Task: estimate the DD-r2SCANH with spin-orbit coupling result for Ca2YSbO6 (P21/c).
Answer: computed band gap 7.22 eV

Task: estimate the r²SCAN result for Nb2LiO5 (P1).
Answer: computed band gap 0.95 eV

Q: What does HSE06 give for chalcopyrite zinc silicon diarsenide (I-42d)?
A: The computed band gap is 1.79 eV.
Experimentally, ZnSiAs2 (I-42d) has a band gap of 1.7 eV (chalcopyrite, 298 K).

Q: What does DD-RSH-CAM with spin-orbit coupling give for niobia (C2)?
A: The computed band gap is 3.85 eV.
When Nb2O5 (phase not stated) is measured, the band gap is 3.41 eV.

Task: estimate the r2SCANh result for lanthanum oxysulphate (C2/c).
Answer: computed band gap 6.41 eV
In the lab, it shows a band gap of 5.3 eV (monoclinic).

Task: estimate the r2SCAN+rVV10 result for Ca4SiP4 (P-43n).
Answer: computed band gap 1.47 eV

Task: estimate the r²SCAN result for Sc2Ni3 (I4/mmm).
Answer: computed band gap 0.00 eV

Q: What does HSE06 give for ZnGeP2O8 (P3_221)?
A: The computed band gap is 5.72 eV.

Task: estimate the HSE06 result for Tl2Li2GeTe4 (Fmm2).
Answer: computed band gap 0.99 eV

Task: estimate the HSE06 result for CdCu2SiSe2S2 (Pmn2_1).
Answer: computed band gap 1.84 eV

Task: estimate the r2SCAN+U result for Cr7P6O24 (P-1).
Answer: computed band gap 0.67 eV

Q: What does HSE06 give for Be2ZnSe3 (Cc)?
A: The computed band gap is 3.53 eV.

Task: estimate the DD-r2SCANH with spin-orbit coupling result for gallium monosulfide (R-3m).
Answer: computed band gap 2.83 eV
Experiment gives GaS (3-layer polytype, R-3m) a band gap of 2.55 eV (film, room-temperature photoluminescence).

Task: estimate the HSE06 result for copper selenocyanate (R3m).
Answer: computed band gap 3.08 eV

Q: What does DD-r2SCANH with spin-orbit coupling give for Ba3SiO5 (I4/mcm)?
A: The computed band gap is 6.25 eV.

Q: What does HSE06 give for trirutile magnesium antimonate?
A: The computed band gap is 3.20 eV.
As measured, it has an optical gap of 4.3 eV (powder, optical).

Q: What does PBEsol give for dicopper antimonide (P4/nmm)?
A: The computed band gap is 0.00 eV.
In experiments on it, the band gap is 0 eV (a metal, no gap).

Task: estimate the r2SCAN+rVV10 result for Bi3Cu2Sb3O14 (R-3m).
Answer: computed band gap 0.00 eV

Task: estimate the HSE06 result for ZnSc2O4 (Fd-3m).
Answer: computed band gap 4.90 eV

Task: estimate the r2SCANh result for alpha-Al4SiC4.
Answer: computed band gap 2.03 eV
In the lab, it shows a band gap of 2.4 eV (hexagonal, single crystal, UV-Vis-NIR transmittance).

Task: estimate the HSE06 result for xenotime-type dysprosium orthoarsenate (remark: 4f levels left out).
Answer: computed band gap 6.08 eV

Task: estimate the HSE06 result for ZrHfPb2O6 (Cm).
Answer: computed band gap 3.69 eV

Q: What does HSE06 give for Cu2ThP2 (P-3m1)?
A: The computed band gap is 0.55 eV.

Q: What does r2SCANh give for Tl3TaO4 (P63/m)?
A: The computed band gap is 2.77 eV.

Task: estimate the HSE06 result for BeZnSi2N4 (P2_1).
Answer: computed band gap 5.89 eV

Q: What does HSE06 give for Sb8Te9 (R-3m)?
A: The computed band gap is 0.00 eV.

Task: estimate the DD-r2SCANH with spin-orbit coupling result for zircon-type ScAsO4 (I41/amd).
Answer: computed band gap 7.29 eV

Task: estimate the r²SCAN result for Na3Sn5 (I4/mmm).
Answer: computed band gap 0.00 eV

Q: What does HSE06 give for PdAg2O2 (Immm)?
A: The computed band gap is 1.12 eV.

Q: What does DD-r2SCANH with spin-orbit coupling give for Zr2Sc2O7 (Fd-3m)?
A: The computed band gap is 3.95 eV.

Task: estimate the r²SCAN result for BiMnBaF (P4/nmm).
Answer: computed band gap 1.05 eV

Task: estimate the HSE06 result for PtBaTeO6 (P312).
Answer: computed band gap 3.96 eV